Calculated properties

| Formula | Space group | Method | Cell volume per atom [Å³/atom] | lab value |
|---|---|---|---|---|
| BaO2Zn | P3_121 | MACE-MPA-0 (machine-learned potential) | 18 | volume = 17.00 Å³/atom (diffraction) |
| AsI6P | R3 | LDA | 33 | - |
| CIn2Te | R3m | PET-OMat-S (machine-learned potential) | 26 | - |
| ordered LaRu3Si1.5Ge0.5 | P-6m2 | PBEsol | 17 | - |
| ordered Al0.75In0.25As | P-43m | r²SCAN+D3(BJ)-ATM | 24 | - |
| ordered Sn0.25Ge0.5Si0.25O2 | P2/m | PBEsol | 10 | - |
| Ag2O2Pd | Immm | r²SCAN | 14 | volume = 13.56 Å³/atom (diffraction) |
| Cs2AgBiBr6 | P4/mmm | LDA | 34 | - |
| Co2Ge2La | I4/mmm | MACE-MPA-0 (machine-learned potential) | 17 | - |
| orthorhombic O3TiY | - | LDA | 11 | volume = 11.47 Å³/atom (127 K, diffraction) |
| Al6PAs5 | Pm | PET-OMat-S (machine-learned potential) | 23 | - |
| ordered WTe1.5Se0.5 | P3m1 | LDA | 23 | - |